Calculated properties

When AgYTe<sub>2</sub> (R-3m, #166) is calculated with HSE06 hybrid DFT, the calculated electronic band gap is 1.57 eV. In experiments on Fe2MnSi (Fm-3m), the volume is 10.92 Å³/atom (diffraction). We ran r2SCAN meta-GGA on L21 Fe<sub>2</sub>MnSi and found that its V/N is 10.8 A^3/atom. We ran r2SCAN meta-GGA on double perovskite Sr<sub>2</sub>ScNbO<sub>6</sub> (P2<sub>1</sub>/c, #14) and found that its net spin moment is 0.00 μB per atom. We ran a learned potential, which relaxed it where DFT didn't on TlBiFeO<sub>3</sub>Cl (P4/nmm, #129) and found that its MLIP-relaxed volume is 16.71 A^3/atom, its formation energy after relaxation with a machine-learned potential only is -1.264 eV atom⁻¹ and its E<sub>hull</sub> (ML potential only, no DFT relaxation) is 87 meV/atom. We ran HSE06 hybrid DFT on Mg3Be2Zr2N6 (R-3m) and found that its calculated electronic band gap is 2.14 eV. We ran r²SCAN+U on Li<sub>4</sub>MnCr<sub>3</sub>O<sub>8</sub> (C2/m, #12) and found that its ΔE<sub>f</sub> is -2.34 eV atom⁻¹. We ran r²SCAN+rVV10 on Li<sub>2</sub>RhIn (Pmmm, #47) and found that its D<sub>calc</sub> is 6.24 g/cm3, its E<sub>coh</sub> per atom is 3.26 eV atom⁻¹ and its electronic density of states at the Fermi level N(E<sub>F</sub>) is 0.303 per eV per atom. We ran DFT (PBEsol) on NpPt<sub>15</sub>Al<sub>4</sub> (P4/mmm, #123) (remark: the magnetic order is undecided) and found that its net spin moment is 0.00 μB per atom. When MgNiO<sub>2</sub> (C2/m, #12) is calculated with r2SCAN meta-GGA, the V/N is 9.1 A^3/atom. When Bi<sub>3</sub>O<sub>3</sub>(OH)S (P2<sub>1</sub>/m, #11) is calculated with r²SCAN+rVV10, the ΔE<sub>f</sub> is -1.17 eV atom⁻¹. Experiment gives TlScS2 (P63/mmc) a band gap of 1.51 eV (optical). We ran an optimally tuned hybrid with spin-orbit coupling on TlScS2 (P63/mmc) and found that its calculated electronic band gap is 1.43 eV. We ran r2SCAN meta-GGA on Mn<sub>3</sub>O<sub>2</sub>(SO<sub>4</sub>)<sub>2</sub> (P-1, #2) and found that its ΔE<sub>f</sub> is -1.71 eV atom⁻¹. We ran r2SCAN meta-GGA on Zn<sub>2</sub>MnPI<sub>3</sub> (Pmmn, #59) and found that its maximum on-site magnetic moment is 3.83 μ_B, its magnetisation μ<sub>0M</sub> is 0.00 T and its energetic preference for ferromagnetism over the lowest-lying alternative ordering is -499 meV per magnetic atom. When NaCuF4 (Cmc21) is calculated with r²SCAN+rVV10, the D<sub>calc</sub> is 3.73 g/cm3, the decomposition energy (negative if stable) is -1 meV/atom and the E<sub>coh</sub> per atom is 3.65 eV atom⁻¹. When Rb2TiMoN4 (I-4) is calculated with DFT (PBE), the net spin moment is 0.00 μB per atom. When ScVOs<sub>2</sub>B<sub>2</sub> (P-62m, #189) is calculated with r2SCAN meta-GGA, the rigidity modulus is 185.5 GPa and the E is 455 GPa. When Ga(OH)F2 (Cc) is calculated with HSE06 hybrid DFT, the calculated E<sub>g</sub> (direct) is 6.02 eV. When Fe1.5Co1.5Si (alloy, Fm-3m) is measured, the saturation moment per atom is 1.405 μB (1.8 K, SQUID magnetometry). We ran r2SCAN meta-GGA on Fe3Co3Si2 (P-4m2) and found that its maximum on-site magnetic moment is 2.92 μ_B, its magnetisation μ<sub>0M</sub> is 1.48 T, its abs((N_↑ − N_↓)/(N_↑ + N_↓)) at E<sub>F</sub> is 86 % and its energetic preference for ferromagnetism over the lowest-lying alternative ordering is 289 meV per magnetic atom. When CeMgF<sub>6</sub> (Fm-3m, #225) is calculated with r²SCAN+rVV10, the V/N is 17.7 A^3/atom. As measured, Ca3SnO (Pm-3m) has a volume of 22.59 Å³/atom (diffraction). When antiperovskite Ca<sub>3</sub>SnO (Pm-3m, #221) is calculated with DFT (PBE), the V/N is 22.7 A^3/atom. When LaNBr (C2/m, #12) is calculated with r²SCAN+rVV10, the V/N is 23.6 A^3/atom. We ran r²SCAN+U fit to orders on CoMn(SeO3)2 (P21/c) (transition: Néel) and found that its mean-field Néel temperature T_N from energy mapping is 50 K, its paramagnetic Curie temperature θ<sub>p</sub> by total-energy mapping of magnetic orders is -48 K, its magnon bandwidth from energy mapping is 9 meV and its magnon speed from a fit to the energies of magnetic configurations is 2.4 km s⁻¹. We ran r2SCAN meta-GGA on La<sub>2</sub>AsTe (I4<sub>1</sub>/amd, #141) and found that its net spin moment is 0.00 μB per atom. We ran r²SCAN+rVV10 on actinium(III) bromide (AcBr<sub>3</sub>) (P6<sub>3</sub>/m, #176) and found that its K<sub>0</sub> is 30 GPa.